First-principles data

GGA-PBE gives a sheet of WVS2Te2 (+3% in-plane biaxial strain) a magnetic moment per atom of 0.00 μB/atom.
GGA-PBEsol gives cubic V4GaSe8 a magnetic moment per atom of 0.38 μB/atom. In the lab, V4GaSe8 (rhombohedral lacunar spinel, R3m) shows a saturation moment per atom of 0.06462 μB (single crystal, in a saturating field, SQUID magnetometry).
GGA-PBE gives a sheet of NiF2 a magnetic moment per atom of 0.67 μB/atom.
rSCAN gives NiAs-type CrAs a magnetic moment per atom of 1.36 μB/atom. When CrAs (zincblende, F-43m) is measured, the saturation moment per atom is 1.5 μB (film, 300 K, epitaxial on GaAs(001), field in plane, SQUID magnetometry).
rev-vdW-DF2 gives PbMn2GeO6 (P4mm) a magnetic moment per atom of 0.60 μB/atom.
GGA-PBE gives CaSm (R-3m) a magnetic moment per atom of 3.32 μB/atom.
r²SCAN predicts that ordered Ba0.6Sr0.4MnO3 (P-3m1) has a magnetic moment per atom of 0.12 μB/atom.
GGA-PBEsol gives MnFe2Co2Ni7 (Amm2) ((001) plane strained biaxially by -2.4%) a magnetic moment per atom of 1.28 μB/atom.
HSEsol predicts that HfWTi2O8 (Cmmm) has a magnetic moment per atom of 0.17 μB/atom.
rev-vdW-DF2 predicts that VWSe2Te2 (P-6m2) (on the lattice of TaWSe2Te2) has a magnetic moment per atom of 0.14 μB/atom.
r²SCAN gives MgFeAs2O7 (C2) a magnetic moment per atom of 0.36 μB/atom.
GGA-PBEsol gives Fe2AlB2 MAB phase a magnetic moment per atom of 0.47 μB/atom. In the lab, it shows a saturation moment per atom of 0.5 μB (orthorhombic AlFe2B2 type, powder, SQUID magnetometry).
WC predicts that RuCo2Ni (P4/mmm) has a magnetic moment per atom of 1.01 μB/atom.
GGA-PBEsol predicts that PbCaFeBiO6 (F-43m) has a magnetic moment per atom of 0.29 μB/atom.
RPBE predicts that TiVO4 (P2) has a magnetic moment per atom of 0.17 μB/atom.
PBE+U predicts that LiAlVO4 (Imma) has a magnetic moment per atom of 0.00 μB/atom.
PBE+D3(BJ) gives AsVSe2Te2 (P2/m) a magnetic moment per atom of 0.00 μB/atom.
PW91 gives Mn3Cu3Sn2 (P-6m2) a magnetic moment per atom of 0.96 μB/atom.
GGA-PBEsol gives Bi2MnFeO6 (R3) a magnetic moment per atom of 0.70 μB/atom.
r²SCAN gives Li3RuCo2O6 (C2/m) a magnetic moment per atom of 0.00 μB/atom.
GGA-PBE predicts that NiO (F-43m) (same cell size and shape as ZnO) has a magnetic moment per atom of 0.99 μB/atom.
vdW-DF-cx predicts that ordered Sr0.5Ca0.5RuO3 (P4/mmm) has a magnetic moment per atom of 0.27 μB/atom.
PBE+D3(BJ) predicts that RuRhBr6 (P-31m) has a magnetic moment per atom of 0.12 μB/atom.
LDA+U predicts that perovskite KNiF3 ((001) plane strained biaxially by +1.5%) (remark: not the ground state) has a magnetic moment per atom of 0.40 μB/atom.
PBE+U gives Ca3Fe2TiO8 (P21) a magnetic moment per atom of 0.00 μB/atom.
GGA-PBE gives NaVS2 (C2/m) (+4.5% biaxial strain in the (001) plane, other dimensions held) a magnetic moment per atom of 0.00 μB/atom.
r²SCAN predicts that epsilon-Co (P4132) has a magnetic moment per atom of 1.78 μB/atom. As measured, Co (hcp, P63/mmc) has a saturation moment per atom of 1.7 μB.
GGA-PBEsol predicts that Pb2TiTaO6 (P4/mmm) (-0.8% [110] uniaxial strain) (remark: doubtful) has a magnetic moment per atom of 0.00 μB/atom.
GGA-PBE predicts that Ba3Ni4Sn8 (C2/m) has a magnetic moment per atom of 0.00 μB/atom.
r²SCAN gives Li8NiO5F (P63) a magnetic moment per atom of 0.00 μB/atom.
GGA-PBE gives a sheet of CoMoS2Se2 (-3% uniaxial strain in its plane, at right angles to a shortest lattice vector) a magnetic moment per atom of 0.16 μB/atom.
vdW-DF2 gives CuO2 (Fd-3m) a magnetic moment per atom of 0.00 μB/atom.